{"formula": "MgBaPH", "sg": "P6_3mc", "xc": "HSE06", "computed energy band gap [eV]": 1.91}
{"formula": "NbIrNiAl", "sg": "F-43m", "xc": "LDA", "computed energy band gap [eV]": 0.00}
{"formula": "LiClF2", "sg": "R-3m", "xc": "HSE06", "computed energy band gap [eV]": 3.39}
{"formula": "NiCoZr2", "sg": "P2_1/m", "case": "-0.5% biaxial strain parallel to (001)", "xc": "HSE06", "computed energy band gap [eV]": 0.00}
{"formula": "SnCd5S5Te", "sg": "P3m1", "case": "lattice fixed to that of Pb5SnS5Te", "xc": "TM", "computed energy band gap [eV]": 0.75}
{"formula": "Ti2BiLiO6", "sg": "Pmm2", "xc": "vdW-DF", "computed energy band gap [eV]": 2.84}
{"formula": "LuKO2", "sg": "P6_3/mmc", "xc": "HSE06", "computed energy band gap [eV]": 5.33}
{"formula": "CsRbGeBr4", "sg": "I4mm", "xc": "HSEsol", "computed energy band gap [eV]": 1.68}
{"formula": "TlCu2BSe4", "sg": "I-4", "xc": "HSE06", "computed energy band gap [eV]": 0.90}
{"formula": "SrLiNaBr4", "sg": "Cm", "xc": "r2SCAN+D3(BJ)-ATM", "computed energy band gap [eV]": 4.99}
{"formula": "Al5AsSb4", "sg": "R3m", "case": "[0001]–[11-20] shear strain: +1.5%", "xc": "HSE06", "computed energy band gap [eV]": 1.10}
{"formula": "MoHfB2", "sg": "Amm2", "case": "lattice fixed to that of TaMoB2", "xc": "PBEsol+DMFT", "computed energy band gap [eV]": 0.00}
{"formula": "Sn2Sb2STe4", "sg": "P-3m1", "xc": "HSE06", "computed energy band gap [eV]": 0.35}
{"formula": "NbAs2", "sg": "C2/m", "case": "+1.5% biaxial strain parallel to (001)", "xc": "optPBE-vdW", "computed energy band gap [eV]": 0.00, "lab value": "unstrained NbAs2 (C2/m): band gap = 0 eV (a metal, no gap)"}
{"formula": "Al3BN2P2", "sg": "P3m1", "xc": "r2SCAN", "computed energy band gap [eV]": 0.00}
{"formula": "Zn4MgSeTe4", "sg": "R3m", "xc": "DD-RSH-CAM", "computed energy band gap [eV]": 2.11}